DFT results

Calculations on tetradymite Bi$_2$Te$_2$S (+4.5% shear strain between [1-100] and [0001]) with r2SCAN+D3(BJ) yield a computed E$_g$^dir of 0.564 eV. In the lab, unstrained Bi2Te2S (R-3m) shows a band gap of 0.22 eV (polycrystal, from the Seebeck coefficient against temperature). Calculations on AuCu$_2$Te$_6$ (P-31m, No. 162) (on the lattice of Pd2AuTe6) with r2SCAN meta-GGA yield an avg. NN distance r$_{NN}$ of 2.749 Å and a mean distance d$_{avg}$ of the 6 nearest atoms from the Cu site of 2.736 Å.